BP (space group P6_3mc) | r2SCAN+rVV10 | bulk modulus: 172 GPa; vs lab value: BP (zinc blende, F-43m): bulk modulus 173 GPa (elastic measurements)
Nd4PdGa6Al6 (space group Im-3m) | r²SCAN | bulk modulus: 83 GPa